Simulation summary

[HSEsol] Co3NiFe4 in Im-3m, #229: average volume per atom = 11.5 Å3/atom
[LDA] ordered Cd0.5Zn0.5S0.25Te0.75 in Amm2, #38: average volume per atom = 28.0 Å3/atom
[r2SCAN] NiZrF6 in Fm-3m, #225, (001) biaxial strain, ε = +0.75%: average volume per atom = 16.2 Å3/atom
[PBEsol] Ti4Pd in I4/mmm, #139: average volume per atom = 16.0 Å3/atom
[r2SCAN] Rb2HfClBr5 in I4mm: average volume per atom = 33.7 Å3/atom
[PBEsol] ordered In0.5Ga0.5Sb in P-4m2, #115: average volume per atom = 31.5 Å3/atom
[PBEsol] TiCuAl2 in P4/mmm, #123: average volume per atom = 14.3 Å3/atom
[r2SCAN] CdSe in P42/mnm, #136: average volume per atom = 30.3 Å3/atom; vs lab value: CdSe (P63mc): volume 28.05 Å³/atom (diffraction)
[PET-OMat-S (machine-learned potential)] CuAuIn4 in P4/mmm, #123: average volume per atom = 23.2 Å3/atom
[GAM] AgTlTe2 in C2/m, #12 (remark: doubtful: this method may have relaxed the cell to another structure than the given one): average volume per atom = 34.1 Å3/atom; vs lab value: AgTlTe2 (I-4m2): volume 29.23 Å³/atom (diffraction)
[r2SCAN] AlB2-type CrB2: average volume per atom = 7.8 Å3/atom; vs lab value: volume 7.82 Å³/atom (diffraction)
[LDA] BeTe in P42/mnm, #136: average volume per atom = 22.5 Å3/atom
[MS2] ordered CsSnP0.5Sb0.5 in P3m1, #156: average volume per atom = 37.3 Å3/atom
[optB88-vdW] TaCu2 in I4/mmm: average volume per atom = 14.1 Å3/atom
[HSE06] Cs3PS3 in R3m, #160, -0.75% strain applied along the [1-100] axis: average volume per atom = 35.3 Å3/atom
[optB86b-vdW] ordered Li0.5Na0.5GaS2 in I-4, #82: average volume per atom = 21.6 Å3/atom
[r2SCAN] TiAl5 in Amm2, #38: average volume per atom = 15.9 Å3/atom
[r2SCAN] FrKF2 in R-3m, #166, (0001) biaxial strain, ε = -1.2%: average volume per atom = 23.5 Å3/atom
[LDA] PtS in P42/mmc, #131: average volume per atom = 18.0 Å3/atom; vs lab value: volume 18.36 Å³/atom (diffraction)
[rVV10] ZrSe5 in Cmcm, #63, -2.4% strain applied along the [001] axis: average volume per atom = 26.7 Å3/atom
[OFR2] BeAlGaTe3Se in P1, #1: average volume per atom = 26.7 Å3/atom
[PET-MAD-S 1.6 (machine-learned potential)] Cu2ZnSiS4 in Pmn21, +0.75% uniaxial strain along [001]: average volume per atom = 18.0 Å3/atom; vs lab value: unstrained Cu2ZnSiS4 (Pmn21): volume 18.26 Å³/atom (296 K, diffraction)
[HSE06] Zr4N2SbS in P-6m2: average volume per atom = 15.9 Å3/atom
[r2SCAN] WC in P21/m: average volume per atom = 11.4 Å3/atom; vs lab value: WC (P-6m2): volume 10.38 Å³/atom (diffraction)
[LDA] CaBi2O4 in C2/m, #12: average volume per atom = 16.7 Å3/atom
[r2SCAN] LiS in P-6m2, #187: average volume per atom = 16.8 Å3/atom
[PBEsol] VSi2 in Fddd, #70, (100) biaxial strain, ε = -0.5%: average volume per atom = 12.3 Å3/atom; vs lab value: unstrained VSi2 (P6422): volume 12.82 Å³/atom (diffraction)
[PBEsol] Cs2OsO2F4 in C2/m, #12, +1.2% strain applied along the [001] axis: average volume per atom = 18.7 Å3/atom
[PET-MAD-S 1.6 (machine-learned potential)] LaIrAl6 in P4/mmm, #123: average volume per atom = 19.3 Å3/atom
[LDA] wurtzite-kesterite Ag2ZnSiS4, -3% strain applied along the [001] axis: average volume per atom = 19.7 Å3/atom
[PBEsol] ScAgTe2 in P-3m1, #164: average volume per atom = 25.1 Å3/atom
[PBE0] ordered Sc0.5Al0.5N in R-3m, #166: average volume per atom = 9.8 Å3/atom